First-principles data

1. ZrTiNbN3 (Imm2): GGA-PBEsol a-axis lattice constant 3.091 Å, cell parameter along the b axis 4.394 Å, length of lattice vector c 9.335 Å, density ρ 7.179 g cm⁻³, mean nearest-neighbour distance 2.156 Å, minimum first-shell distance around Ti 2.110 Å
2. HfZr3S8 (hafnium zirconium sulfide) (P4/mmm), under 5 GPa: GFN1-xTB (tight binding) volume 19.4 Å³ per atom
3. ScN (scandium nitride) (Fm-3m), [111] axis strained by +2%, remaining dimensions unchanged: GGA-PBEsol calculated VBM–CBM gap 0.00 eV; vs experiment: unstrained ScN (Fm-3m): band gap 0.9 eV
4. ilmenite silver bismuthate, fixed NaBiO3 cell: r2SCAN meta-GGA (remark: doubtful) near-Fermi-level density of states (DOS, window half-width ≈ 0.2 eV) 0.145 states/eV per atom
5. NaO (sodium peroxide) (P42/mmc): GGA-PBEsol ΔEf -0.70 eV/atom; vs experiment: Na2O2 (P-62m): formation enthalpy -510.9 kJ/mol (298 K)
6. SSb2SeTe (R3m), +0.75% (0001) biaxial strain: GLLB-SC (remark: doubtful) directional harmonic mean hole mass ⟨1/mh*⟩⁻¹ 0.784 m_e
7. In2Ga2AlN5 (indium gallium aluminum nitride) (R3m): DFT-LDA me* 0.26 m_e
8. zinc-blende cadmium telluride: GGA-PBE volume 36.3 Å³ per atom; vs experiment: volume 34.01 Å³/atom (diffraction)